Simulation summary

ScSnInC2 (space group P-4m2, tetragonal) was studied in DFT (PBE), where its volume per atom equals 20.9 A^3/atom.

As measured, HgAs2O6 (P-31m) has a volume of 11.28 Å³/atom (293 K, diffraction). HgAs2O6 (space group P-31m, trigonal) was studied in vdW-DF, where its volume per atom equals 12.8 A^3/atom.

Within DFT (PBEsol), AuSbS2 (space group P3m1, trigonal) is found to have a volume per atom of 25.2 A^3/atom.

Within MACE-MPA-0 (machine-learned potential), Ba2RuSnO6 (space group Fm-3m, cubic) is found to have a volume per atom of 14.2 A^3/atom.

Ge3C (space group P3m1, trigonal) (biaxial ε_∥ = -1.6%, (0001) plane) was studied in r2SCAN meta-GGA, where its volume per atom equals 16.8 A^3/atom.

Within PET-OMat-S (machine-learned potential), ordered Sn0.25Si0.75C (space group P3m1, trigonal) is found to have a volume per atom of 11.9 A^3/atom.

ordered ZnS0.6Se0.2Te0.2 (space group Imm2, orthorhombic) was studied in PET-OMat-S+D3(BJ) (machine-learned potential), where its volume per atom equals 21.7 A^3/atom.

Lu3Pt2PdBi3 (space group Imm2, orthorhombic) was studied in PET-OMat-S (machine-learned potential), where its volume per atom equals 24.6 A^3/atom.

When NbCrN (P4/nmm) is measured, the volume is 11.36 Å³/atom (diffraction). Z-phase NbCrN was studied in PET-OMat-S (machine-learned potential), where its volume per atom equals 11.4 A^3/atom.

Within PBEsol+U, ordered PbHf0.5Ti0.5O3 (space group Pmm2, orthorhombic) is found to have a volume per atom of 13.3 A^3/atom.

Experimentally, La2CuO4 (Cmce) has a volume of 13.58 Å³/atom (diffraction). T′-phase La2CuO4 was studied in PET-OMat-S (machine-learned potential), where its volume per atom equals 14.6 A^3/atom.

In the lab, MgLa2TiO6 (P21/c) shows a volume of 12.10 Å³/atom (diffraction). MgLa2TiO6 (space group R-3) was studied in MACE-MPA-0 (machine-learned potential), where its volume per atom equals 12.4 A^3/atom.